DFT results

1. trimanganese silicide (Mn3Si) [Pm-3m]: LAK (remark: doubtful) atomic volume 14.4 Å3/atom; vs lab value: Mn3Si (Fm-3m): volume 11.71 Å³/atom (diffraction)
2. tau-MnAl: PBE atomic volume 13.2 Å3/atom
3. SnPb [R-3m]: MACE-MPA-0 (machine-learned potential) atomic volume 29.9 Å3/atom
4. PbBaAsI [Pmm2]: PET-OMAD-S (machine-learned potential) atomic volume 48.5 Å3/atom
5. HfSSe [P3m1], -1.5% [0001] uniaxial strain: LDA atomic volume 21.6 Å3/atom
6. Pb3Se2Te [C2/m], C2/m ordered phase: MACE-MPA-0 (machine-learned potential) atomic volume 32.0 Å3/atom
7. Ag2Li [P2/m], +1.5% [010] uniaxial strain: LDA atomic volume 15.0 Å3/atom
8. Cu3Ni2 [C2/m]: EAM (force field) atomic volume 11.6 Å3/atom
9. Li2AuAsTe4 [P-42m], under biaxial strain of -0.8% in the (110) plane: PBEsol atomic volume 29.5 Å3/atom
10. gallium phosphide (GaP) [R-3m]: PET-OMat-S+D3(BJ) (machine-learned potential) atomic volume 20.3 Å3/atom; vs lab value: GaP (F-43m): volume 20.24 Å³/atom (diffraction)
11. tantalum phosphide (TaP) [P-6m2], under biaxial strain of -2.25% in the (11-20) plane: r2SCAN atomic volume 15.4 Å3/atom
12. Al4GaSb5 [Imm2], under biaxial strain of -2.25% in the (010) plane: PET-OMAD-S (machine-learned potential) atomic volume 28.1 Å3/atom
13. Sn2SrPbO6 [P-6m2]: r2SCAN atomic volume 15.2 Å3/atom
14. PbBa [Cmcm], under biaxial strain of -0.8% in the (001) plane: MACE-MPA-0 (machine-learned potential) atomic volume 42.1 Å3/atom
15. NiCo3Si8 [Cmmm]: PBE atomic volume 12.9 Å3/atom
16. face-centered cubic titanium, at 2 gigapascals: optB88-vdW atomic volume 16.8 Å3/atom; vs lab value: Ti (P63/mmc) at ambient pressure: volume 17.66 Å³/atom (diffraction)